DFT results

## molybdenum(IV) selenide, free-standing 2D crystal
HSE06@PBE results
E_vac − E_VBM: 5.42 eV

## HfZrO3Te (Pmm2), free-standing 2D crystal, 2 layers thick
DFT-r2SCAN results
remark: doubtful
E_vac − E_VBM: 5.28 eV

## ordered In0.4Ga0.6P (Imm2), (100) surface, slab thickness = 6.0 Å
PBE+D3(BJ) results
E_vac − E_VBM: 5.39 eV

## AlBN2 (Cm), (010) surface, 4.1 Å film
HSE06@PBE results
E_vac − E_VBM: 5.76 eV

## Ga3SbTe6, free-standing 2D crystal
PW91 results
remark: doubtful
E_vac − E_VBM: 4.92 eV

## Ga3PAs2 (P63mc), (10-10) surface, slab thickness = 6.8 Å
r²SCAN+D3(BJ) results
E_vac − E_VBM: 5.24 eV

## rutile zinc(II) fluoride, (001) surface, slab thickness = 7.9 Å
PW91 results
E_vac − E_VBM: 7.76 eV

## Bi2InSbS2Te4, free-standing 2D crystal
DFT-PBE results
remark: doubtful
E_vac − E_VBM: 5.24 eV

## wurtzite magnesium telluride, (10-10) surface, slab thickness = 16.0 Å
DFT-PBE results
E_vac − E_VBM: 5.82 eV

## lithium indium disulfide, film with its surfaces parallel to the (11-20) planes, ~8 Å thick, indexed on the ordered crystal's axes
DFT-PBEsol results
E_vac − E_VBM: 6.40 eV

## Si2GeN4 (P21/m), (010) surface, slab thickness = 6.0 Å
DFT-PBE results
E_vac − E_VBM: 6.15 eV

## Al2NP (R3m), (11-20) surface, slab thickness = 5.2 Å
DFT-PBE results
E_vac − E_VBM: 5.21 eV

## rhombohedral GeSe (R3m), (11-20) surface, 21.5 Å film
DFT (LDA) results
E_vac − E_VBM: 4.88 eV
lab value: GeSe (orthorhombic (GeS-type, Pnma)): ionisation energy 5.47 eV (photoemission)

## ordered CdS0.5Se0.5 (P3m1), (11-20) surface, slab thickness = 4.2 Å
DFT-PBEsol results
E_vac − E_VBM: 6.02 eV

## InGaS3 (R3c), (11-20) surface, slab thickness = 9.5 Å
optB88-vdW results
E_vac − E_VBM: 6.68 eV

## GeSb2Se2Te2 (R3m), free-standing 2D crystal, 1 ML
rSCAN results
remark: doubtful
E_vac − E_VBM: 5.95 eV